ordered Ta0.5Nb0.5N (space group P-6m2, #187), 1:1 superlattice; LDA (remark: doubtful: it includes the strain energy of another functional's geometry); formation energy: -1.60 eV per atom
Ni-Ru-Ga compound Ni2RuGa3 (space group P-3m1, #164); PBEsol (remark: doubtful: the cell and its end members may not have kept one structure); energy of mixing from RuGa and NiGa in the Pm-3m structure: 17.80 meV/atom
B11 TiCu, under biaxial strain of -2.4% in the (110) plane; PBE; density of states within about 0.2 eV of the Fermi level: 0.592 states/eV per atom; mean Fermi velocity: 3.859 10⁵ m/s; energy relative to the unstrained cell: 15.78 meV/atom; mean in-plane stress, positive in tension: -7.156 GPa
MgZnO2 (space group P-4m2), +1% biaxial strain in the (100) plane; PBE+rVV10L; calculated smallest direct gap: 1.772 eV; vs measured: MgZnO2 (alloy, P63mc): band gap = 4.5 eV (film)
C1 Hf1 P1 Ti1 (space group P4/mmm, #123); PBEsol; formation energy: -0.71 eV per atom
AlB2-type TiB2 (space group P6/mmm), +2% biaxial strain in the (0001) plane; r2SCAN; energy relative to the unstrained cell: 14.24 meV/atom; mean in-plane stress, positive in tension: 12.91 GPa
RuCu2Al (space group P-3m1); r2SCAN; formation energy: 0.09 eV per atom
ordered Mg0.5Cd0.5Se (space group R3m, #160), at the lattice parameters of MgZnSe2; PBE (remark: without LO-TO splitting); highest zone-center phonon: 317 cm⁻¹
calcium zinc antimonide (CaZn2Sb2) (space group P-3m1, #164), +2% (0001) biaxial strain, out-of-plane dimension fixed; r2SCAN; energy relative to the unstrained cell: 7.919 meV/atom; mean in-plane stress, positive in tension: 2.349 GPa
ScInN2 (space group P3m1); r²SCAN+SOC (remark: doubtful); hole mass (harmonic mean over directions): 0.604 m_e
D022 InPd3; PBEsol; volume: 15.7 Å³ per atom
KF (space group Fm-3m), -1.5% biaxial strain in the (001) plane; PET-OMat-S (machine-learned potential); volume: 19.5 Å³ per atom; vs measured: unstrained KF (Fm-3m): volume = 19.11 Å³/atom (diffraction)
cubic K3Sb (space group Fm-3m); MS2 (remark: doubtful); hole mass (harmonic mean over directions): 0.596 m_e
Sr2PdS3 (space group Immm); SevenNet-l3i5 (machine-learned potential); formation energy: -1.47 eV per atom
AlSb (space group F-43m); HSEsol; calculated band gap: 1.76 eV; vs measured: band gap = 1.6 eV
cubic CdF2, under 10 GPa; GLLB-SC; electron effective mass: 0.47 electron masses; vs measured: CdF2 (Fm-3m) at ambient pressure: electron mass = 0.4 m_e
Ca3NSb (space group Pm-3m), -1% biaxial strain in the (111) plane; PET-OMAD-S (machine-learned potential); mean lattice thermal conductivity at 300 K: 6.336 W/(m K); lattice thermal conductivity across the c axis at 300 K: 6.501 W/(m K); lattice thermal conductivity along the c axis at 300 K: 6.008 W/(m K); mean lattice thermal conductivity at 300 K with a single isotope of each element: 6.443 W/(m K)
Ti2HfCN2 (space group I4mm); PBEsol; lattice constant a: 3.070 Å; lattice constant c: 13.15 Å; density: 8.421 g/cm³; mean distance to the nearest neighbour: 2.102 Å
rock-salt ZrN (space group Fm-3m); PBEsol; density of states within about 0.2 eV of the Fermi level: 0.324 states/eV per atom; mean Fermi velocity: 10.43 10⁵ m/s; Drude plasma energy (mean over directions): 8.938 eV; resistivity times mean free path, ρλ (mean over directions): 6.546 10⁻¹⁶ Ω m²; vs measured: ZrN (Fm-3m): plasma energy = 8.08 eV (film, Drude-Lorentz fit to a published dielectric function)
O3-NaCoO2; PBEsol; density: 5.080 g/cm³; mean distance to the nearest neighbour: 2.024 Å; lattice constant a: 2.890 Å; lattice constant c: 15.44 Å; mean distance from Na to its 6 nearest neighbours: 2.320 Å; vs measured: a = 2.886, c = 15.587 Å (O3-type layered, 300 K, hexagonal setting, synchrotron powder XRD)
B2 N1 P1 (space group P-4m2, #115), +1% [001] uniaxial strain; GW (G0W0 from PBEsol); calculated band gap: 1.37 eV
TiMo2 (space group I4/mmm); r2SCAN (remark: without LO-TO splitting); highest zone-center phonon: 269 cm⁻¹
YIr2Si2 (space group I4/mmm); PBEsol; formation energy: -1.13 eV per atom
NaCl-type LiBr, under 15 GPa; PET-OMAD-S (machine-learned potential); volume: 15.0 Å³ per atom; vs measured: LiBr (Fm-3m) at ambient pressure: volume = 20.81 Å³/atom (diffraction)